formula & symmetry & system & lab value & method & remark & result \\
\hline
VScSi₂S₂ & P4mm, No. 99 & - & - & DFT-PBE & - & volume 15.4 Å³/atom \\
CaMgRb2F6 & Fm-3m & +0.5% uniaxial strain along [001] & - & HSE06@PBE & - & computed smallest direct gap 8.896 eV \\
columbite TiO₂ & - & - & a = 4.531, b = 5.501, c = 4.906 Å (powder, on the paper's own axes), density 4.37 g/cm³ (srilankite) & DFT-PBEsol & - & lattice constant a 4.541 Å; lattice constant b 5.498 Å; lattice constant c 4.886 Å; density 4.349 g/cm³; mean distance to the nearest neighbour 1.871 Å; shortest distance from Ti to another atom 1.871 Å \\
4H-ZnS & - & +0.8% biaxial strain parallel to (101̄0) & - & Stillinger-Weber (force field) & - & energy relative to the unstrained cell 0.740 meV/atom; mean in-plane stress, positive in tension 0.726 GPa \\
InBN₂ & P3m1, No. 156 & - & - & DFT-r2SCAN & - & mean electron mass 0.20 m_e \\
TaPtS4 & P2/m & - & - & PBE+D3(BJ) & - & energy of formation -0.66 eV/atom \\
GaInO₃ & R3c, No. 161 & +1.8% shear, axes [11̄00] and [112̄0] & - & DFT-PBEsol & doubtful & hole mass (harmonic mean over directions) 1.481 m_e \\
Mn₂SeTe & R3m, No. 160 & ISPIN = 1 & - & DFT (LDA) & doubtful: it includes the strain energy of another functional's geometry & energy relative to the ferromagnetic start 423.0 meV per Mn atom \\
Ti₂CaSrO₆ & I4̄2m, No. 121 & - & - & MACE-MPA-0 (machine-learned potential) & - & volume 11.9 Å³/atom \\
Sn3S2Se & C2/m & +2% uniaxial strain along [001], other dimensions held & - & rev-vdW-DF2 & - & mean electron mass 0.24 m_e \\
KAsTe₂ & P4/mbm, No. 127 & - & - & DFT-r2SCAN & - & density of states within about 0.2 eV of the Fermi level 0.633 states/eV per atom \\
Cd₂SSe & - & ultrathin sheet & - & DFT-PBE & without LO-TO splitting & top optical phonon 223 cm-1 \\
SbBPAs & R3m, No. 160 & - & - & PET-MAD-S 1.6 (machine-learned potential) & - & shear modulus (Hill average) 26.63 GPa; Young's modulus (Hill average) 69.54 GPa; elastic constant C11 183.6 GPa; elastic constant C12 69.66 GPa; elastic constant C13 6.37 GPa; elastic constant C33 78.46 GPa \\
MnFeSSe & R3m, No. 160 & +1.2% biaxial strain parallel to (101̄0) & - & DFT-PBEsol & - & net moment 1.25 μB/atom \\
Al₁₀MoW & P312, No. 149 & 16 GPa & - & DFT-PBE & - & lattice constant a 4.735 Å; lattice constant c 8.606 Å; density 5.462 g/cm³; mean distance to the nearest neighbour 2.665 Å; shortest distance from W to its first shell of neighbours 2.670 Å; longest distance from W to its first shell of neighbours 2.734 Å \\
Sn₂S₃Se & P3m1, No. 156 & - & - & HSE06@PBE & - & computed smallest direct gap 1.730 eV \\
SiP & - & sheet & - & HSE06@PBE & - & electron affinity 3.57 eV \\
Ti₅HfN₆ & P2/m, No. 10 & - & - & DFT-PBEsol & - & lattice constant a 5.224 Å; lattice constant b 3.019 Å; lattice constant c 7.367 Å; density 7.172 g/cm³; mean distance to the nearest neighbour 2.103 Å; β of the conventional cell 90.02 ° \\
Ni₂Fe₃ & C2/m, No. 12 & -2.4% biaxial strain parallel to (100) & - & CHGNet 0.3.0 (machine-learned potential) & - & volume 11.2 Å³/atom \\
LiBiTeO6 & Imma & +1% biaxial strain in the (001) plane & - & DFT-r2SCAN & - & lattice constant a 7.353 Å; lattice constant b 7.414 Å; lattice constant c 10.31 Å; density 5.195 g/cm³; mean distance to the nearest neighbour 2.012 Å; shortest distance from O to its first shell of neighbours 1.912 Å \\
Al₃BN₄ & P3m1, No. 156 & - & - & DFT-PBE & - & volume 9.5 Å³/atom \\
VO2 & P3121 & - & VO2 (P21/c): volume 9.84 Å³/atom (diffraction) & PET-OMat-S (machine-learned potential) & - & volume 19.4 Å³/atom \\
MnVAs2Br2 & Pm & - & - & DFT-PBEsol & - & lattice constant a 5.761 Å; lattice constant b 3.449 Å; lattice constant c 6.078 Å; density 5.713 g/cm³; mean distance to the nearest neighbour 2.438 Å; β of the conventional cell 90.39 ° \\
Ni₂TiHfSi₄ & Pm, No. 6 & uniaxially strained by +2% along [100] & - & DFT-PBE & - & lattice constant a 6.037 Å; lattice constant b 2.903 Å; lattice constant c 6.618 Å; density 6.529 g/cm³; mean distance to the nearest neighbour 2.438 Å; shortest distance from Hf to its first shell of neighbours 2.690 Å \\